Calculated properties

ordered GaAs0.5Sb0.5 [Pmn21], (100)-oriented surface, 8.3-Å-thick slab | HSE06 | computed band gap: 1.40 eV; vs measured: bulk GaAs0.5Sb0.5 (alloy, F-43m): band gap = 0.81 eV
Sc4RhAu2Ag [R-3m] | HISS | computed band gap: 0.00 eV
TaP [I41md] | HSE06 | computed band gap: 0.00 eV; vs measured: band gap = 0 eV (metallic, no gap)
A-La2O3, (10-11)-oriented surface, 11.8-Å-thick slab | rSCAN | computed band gap: 1.50 eV; vs measured: bulk La2O3 (P-3m1): band gap = 5.4 eV